First-principles data

When zincblende aluminum arsenide (-1.5% biaxial strain in the (001) plane) is calculated with PBE, the volume per atom is 23 A^3/atom. Experiment gives unstrained AlAs (F-43m) a volume of 22.67 Å³/atom (diffraction).

We ran HSE06 on ScYSi2O7 (C2) and found that its calculated VBM–CBM gap is 6.6 eV.